euclase (BeAlSiO4(OH)) | HSE06+D3 | theoretical least direct gap 7.83 eV
pyrite-type OsS2 in Pa-3 | B3LYP | theoretical least direct gap 1.88 eV
rock-salt CaTe in Fm-3m, on the r2SCAN+rVV10 structure | CAM-B3LYP | theoretical least direct gap 6.34 eV
kyawthuite (bismuth antimonate) in C2/c | r2SCANh | theoretical least direct gap 4.36 eV
Cs2CuNbSe4 in Fddd, lattice parameters and atomic positions from r2SCAN+rVV10 | TASK | theoretical least direct gap 2.52 eV
CaB6 in Pm-3m | HSE06 | theoretical least direct gap 0.41 eV; vs experimental value: band gap = 1.15 eV (cubic hexaboride, single crystal, ARPES combined with RIXS and x-ray absorption)
cubic barium zirconate in Pm-3m | rVV10 | theoretical least direct gap 3.40 eV; vs experimental value: smallest direct gap = 4.86 eV (cubic perovskite, UV-visible transmittance)
Ba3Tb2P4S16 in Pbcn, at the r²SCAN equilibrium geometry | r2SCANh (remark: 4f levels left out) | theoretical least direct gap 3.37 eV